Simulation summary

[PBEsol] monoclinic PbGeAs2O8 (#12) (remark: without LO-TO splitting): highest zone-center phonon frequency = 903 cm-1
[HSE06] orthorhombic Cu4Sc4Se7S (#44), in the Cu4In4Se7S lattice: calculated smallest direct gap = 2.384 eV
[PET-OMat-S+D3(BJ) (machine-learned potential)] trigonal CsAlAsH (#156), (0001) biaxial strain, ε = +2.4%: volume = 25 Å³/atom
[PBE0] monoclinic ZnInGeN3 (#9): calculated band gap = 2.9 eV
[HSE06] rhombohedral Sr3Sb2O8 (#166), (0001) biaxial strain, ε = -2%: calculated smallest direct gap = 4.462 eV
[PBEsol] cubic MgPtNiIn (#216), +2% [111] uniaxial strain, lateral dimensions fixed: density of states within about 0.2 eV of the Fermi level = 0.521 states/eV per atom, mean Fermi velocity = 6.573 10⁵ m/s, energy relative to the unstrained cell = 3.960 meV/atom, uniaxial stress, positive in tension = 4.315 GPa
[PET-MAD-S 1.6 (machine-learned potential)] tetragonal Y2NBi (#129): formation energy = -1.5 eV/atom
[GW (G₀W₀@PBE)] hexagonal KSrGeO3F (#187): calculated smallest direct gap = 5.183 eV
[GLLB-SC] tetragonal MgPb4SSe4 (#87), +1% biaxial strain parallel to (001), zero out-of-plane strain: mean electron effective mass = 0.24 m_e
[r²SCAN] Sr4As2ClBr (Cmmm), P2/m order with 62% unlike pairs: calculated band gap = 0.2 eV
[PBEsol] triclinic MoPd3Te2Se6 (#1): formation energy = -0.3 eV/atom
[HSE06] zinc-blende ZnSe, [110]–[001] shear strain: +3.6%: calculated band gap = 2.2 eV; vs observed: unstrained ZnSe (cubic, F-43m): band gap = 2.8 eV
[r²SCAN] rhombohedral In7GaP5Sb3 (#160): lattice constant a = 4.306 Å, lattice constant c = 84.75 Å, density = 5.101 g/cm³, mean distance to the nearest neighbour = 2.572 Å, shortest distance from Ga to its first shell of neighbours = 2.365 Å, longest distance from Ga to its first shell of neighbours = 2.645 Å
[HSE06+D3] orthorhombic C2H4S2 (#33): longest distance from C to its first shell of neighbours = 1.714 Å
[PBEsol] tetragonal Fe3Pt (#123): formation energy = 0.0 eV/atom
[r2SCAN+rVV10] trigonal MnSe (#164), (0001) biaxial strain, ε = +2%: strain normal to the (0001) plane = -1.891 %
[LDA] Mo3CAs (Cmcm): density of states within about 0.2 eV of the Fermi level = 0.737 states/eV per atom
[r²SCAN] Ni5Al6 (Immm): density = 5.494 g/cm³, mean distance to the nearest neighbour = 2.453 Å, lattice constant a = 4.000 Å, lattice constant b = 5.768 Å, lattice constant c = 11.93 Å, mean distance from the Ni site to its first shell of neighbours = 2.605 Å
[SevenNet-l3i5 (machine-learned potential)] cubic ScNi4Li (#216): lowest optical phonon at the zone centre (negative if imaginary) = 120.3 cm⁻¹
[r²SCAN] tetragonal Cu3Ag (#139), in the Cu3In lattice: mean distance to the nearest neighbour = 2.619 Å, mean distance from the Ag site to its 8 nearest neighbours = 2.619 Å
[HSE06] monoclinic Ba3CaTe2Se2 (#6): density = 4.823 g/cm³, mean distance to the nearest neighbour = 3.249 Å
[HISS] RuCo2Ni2Si10 (R3m): density of states within about 0.4 eV of the Fermi level = 0.199 states/eV per atom
[evGW@r2SCAN] triclinic La4Y3AlO12 (#2), (100) biaxial strain, ε = -2.4%: calculated band gap = 8.3 eV
[TASK] rhombohedral CsBiSSe (#160), (0001) biaxial strain, ε = +1.6%: mean electron effective mass = 0.28 m_e
[HSE06] NiIn4 (Im-3m) (remark: without LO-TO splitting): highest zone-center phonon frequency = 210 cm-1
[PBEsol] orthorhombic Fe2Pd3Ni3 (#47), (001) biaxial strain, ε = -3%: density of states within about 0.2 eV of the Fermi level = 0.829 states/eV per atom, spin polarisation near the Fermi level = -61.01 %, largest spin moment on one atom = 3.035 μB, magnetocrystalline anisotropy (positive for an easy axis) = 0.045 meV/atom, magnetocrystalline anisotropy per volume (positive for an easy axis) = 0.596 MJ/m³, orbital moment of the most magnetic element = 0.064 μB
[HSE06] monoclinic Cs2InSb (#11), ε_[010] = -1%, uniaxial: calculated smallest direct gap = 0.809 eV, hole mass (harmonic mean over directions) = 1.242 m_e, energy relative to the unstrained cell = 0.433 meV/atom, uniaxial stress, positive in tension = -0.281 GPa
[HSE06] tetragonal Ta4Ir5Bi5 (#82) (remark: doubtful: two programs disagree under PBEsol): calculated smallest direct gap = 1.782 eV
[MEAM (force field)] tetragonal Mn14FeCo (#123) (remark: without LO-TO splitting): highest zone-center phonon frequency = 240 cm-1
[r²SCAN] cubic RhCoHgAl (#216) (remark: doubtful: the cells may be in different spin or electronic states, so their differences needn't come from the stated change; without LO-TO splitting): highest zone-center phonon frequency = 237 cm-1
[MACE-MPA-0 (machine-learned potential)] NiGaSe2 (Amm2): transverse speed of sound in a polycrystal = 1.694 km/s, elastic Debye temperature = 205.6 K
[r2SCAN+D3(BJ)] alpha-CF4, under an applied pressure of 1.5 GPa: volume = 11 Å³/atom; vs observed: CF4 (C2/c) at ambient pressure: volume = 13.32 Å³/atom (diffraction)